Task: estimate the BLYP+U result for TiO2-II (space group Pbcn) (-1.5% biaxial strain in the (001) plane).
Answer: theoretical band gap 3.11 eV
Measurements on TiO2 (Pbcn) find a band gap of 3.18 eV (powder, nanostructure, valence-loss EELS and UV-VIS diffuse reflectance).

Task: estimate the r2SCAN+D3(BJ) result for Hg2ZnSe3 (space group Cm).
Answer: volume per atom 26.7 Å^3/atom

Q: What does optPBE-vdW give for Ta2Mo3N5 (space group P-6m2)?
A: The volume per atom is 10.6 Å^3/atom.

Task: estimate the WC result for ordered CdSe0.25S0.75 (space group Amm2) (remark: doubtful: it includes the strain energy of another functional's geometry).
Answer: mixing energy relative to CdS and CdSe in the P42/mnm structure 4.615 meV per atom

Task: estimate the WC result for A15 Ta3Au.
Answer: volume per atom 17.4 Å^3/atom
In experiments on it, the volume is 17.78 Å³/atom (diffraction).

Q: What does HSE06+D3(BJ) give for Ti2SnAsTe2 (space group P-4m2)?
A: The softest optical mode frequency at q = 0 (negative if unstable) is 87.52 cm-1.

Task: estimate the HSE06 result for CoPt8 (space group I4/mmm) (at p = 10 GPa).
Answer: magnetization M 0.53 μB per atom

Task: estimate the optB88-vdW result for Ag3SbO4 (space group P-43n) (+2% axial strain in the [110] direction).
Answer: density of electronic states g(E) within roughly 0.4 eV on either side of the Fermi level 0.407 states/eV per atom

Q: What does r2SCANh give for In2AlGaS2Se2 (space group Pm)?
A: The theoretical band gap is 2.09 eV.

Task: estimate the PBEsol result for PdCo8 (space group I4/mmm) (+3% biaxial strain in the (001) plane) (remark: without LO-TO splitting).
Answer: highest phonon wavenumber at q = 0 (without LO–TO splitting) 268 cm-1

Task: estimate the PBEsol result for Zn3Mg2STe4 (space group R3m).
Answer: softest optical mode frequency at q = 0 (negative if unstable) 24.91 cm-1

Q: What does mBEEF give for SnSi3 (space group Imm2) (+1.6% uniaxial strain along [001], other dimensions held)?
A: The theoretical minimum direct band gap is 0.559 eV.

Q: What does PBEsol give for ordered Ga0.75Al0.25 (space group Pm-3m)?
A: The volume per atom is 17.2 Å^3/atom.

Q: What does BLYP give for LiRuF6 (space group P312) (+3% biaxial strain in the (11-20) plane)?
A: The magnetization M is 0.38 μB per atom.

Task: estimate the PET-MAD-S 1.6 (machine-learned potential) result for SrZn2CdGa (space group I4mm).
Answer: volume per atom 21.8 Å^3/atom

Q: What does HSE12s+SOC give for Hf3Si4C7 (space group R3m)?
A: The volume per atom is 12.6 Å^3/atom.